According to HSE06, Sn substituting for Ga in a sheet of RhGaSe3 (1 in 4) has a theoretical gap between filled and empty levels of 0.000 eV. According to LDA, the (001) surface of YAsTe in Pnma (4.0 Å film) (remark: doubtful: it includes the strain energy of another functional's geometry) has a surface energy of 0.7 J/m². At the LDA level, the (110) surface of Cu2HgGeS2Se2 in Fmm2 (14.0 Å film) shows a work function of 5.1 eV. According to r2SCAN+D3(BJ)-ATM, Sc12Te11BrS12 in Imm2 has a density of states within about 0.4 eV of the Fermi level of 0.290 states/eV per atom. According to PBEsol, a silver substitutional on copper in Mg5CuO6 in C2/m (sublattice concentration 1/4) has a substitution energy of 1.5 eV. At the PBEsol level, a (110)-oriented AuAgCu2 surface in Pmmm (slab thickness = 4.4 Å) shows a work function of 5.0 eV. At the PBEsol level, the (010) surface of B5PAs2Sb2 in Imm2 (5.2 Å film) shows a surface energy of 1.5 J/m². According to optB88-vdW, a tantalum substitutional on scandium in Sc2Si3 in Fdd2 (sublattice concentration 1/12) (remark: doubtful: it includes the strain energy of another functional's geometry) has a substitution energy of 1.2 eV. According to PBEsol, MgRh2Si in P4/mmm has a density of states within about 0.4 eV of the Fermi level of 0.343 states/eV per atom. At the HISS level, Hf substituting for Ti (site 1 of 2) in D024 TiPd3 in P63/mmc (1 in 12) shows a density of states within about 0.4 eV of the Fermi level of 0.240 states/eV per atom. According to PBEsol, an yttrium substitutional on magnesium in B1 MgO (sublattice concentration 1/27) has a theoretical widest gap near the Fermi level of 4.341 eV and a theoretical gap between filled and empty levels of 0.000 eV. In experiments on undoped MgO (rocksalt, Fm-3m), the band gap is 7.5 eV (direct). According to r²SCAN, Zn substituting for Al in BaPd2Al in R-3m (1 in 8) has a density of states within about 0.4 eV of the Fermi level of 0.418 states/eV per atom. According to HSE12s, a (10-10)-oriented LuRhSn surface in P-62m (slab thickness = 19.5 Å) has a work function of 3.9 eV. According to PBEsol, the (110) surface of VIrCuGa in F-43m (14.7 Å film) has a mean distance to the nearest neighbour of 2.512 Å, a distance between the film's outermost nuclei of 12.92 Å and a shortest distance between two atoms of 2.411 Å. According to HSE03, a (0001)-oriented hexagonal HoH3O3 surface (slab thickness = 3.5 Å) has an ionization potential of 6.6 eV. At the r²SCAN level, a neutral Ni interstitial in Y3PdNiCuAl3 in P3 (27-atom cell, from the pure elements) shows a formation energy of 1.1 eV. At the PBEsol+D3(BJ) level, BaBi2O4 in R-3m (remark: doubtful: it includes the strain energy of another functional's geometry) shows a formation energy of -1.7 eV per atom. At the HSE12s level, a germanium substitutional on silicon in Hf3C2Si in P63/mmc (25% Ge substitution) shows a density of states within about 0.4 eV of the Fermi level of 0.230 states/eV per atom. At the PBEsol level, SrCa8Pd6 in R-3 shows a lowest optical phonon at the zone centre (negative if imaginary) of 55.08 cm⁻¹. According to PBEsol+D3(BJ), a (100)-oriented InSbSe3 surface in Pnma (slab thickness = 5.0 Å) has a theoretical band gap of 0.4 eV. As measured, bulk InSbSe3 (Pnma) has a band gap of 0.92 eV (optical measurement). According to rVV10, an ultrathin sheet of Bi5SbS3Te6 in Cm (1 layer thick) has a theoretical smallest direct gap of 0.893 eV. At the HSE12s level, neutral cobalt on the molybdenum site (14-fold site) in Mo4Co3 in Cmmm (28-atom host supercell) shows a density of states within about 0.4 eV of the Fermi level of 0.538 states/eV per atom, a spin polarisation near the Fermi level of 7.30 %, a net spin moment of the cell of 30.1 μB and a largest spin moment on one atom of 2.406 μB. According to EAM (force field), Ti2TaW2Mo4 in C2/m (remark: without LO-TO splitting) has a highest zone-center phonon frequency of 274 cm⁻¹. At the LDA level, the (100) surface of YCo2Ge2 in P4/nmm (8.0 Å film) shows a work function of 4.4 eV.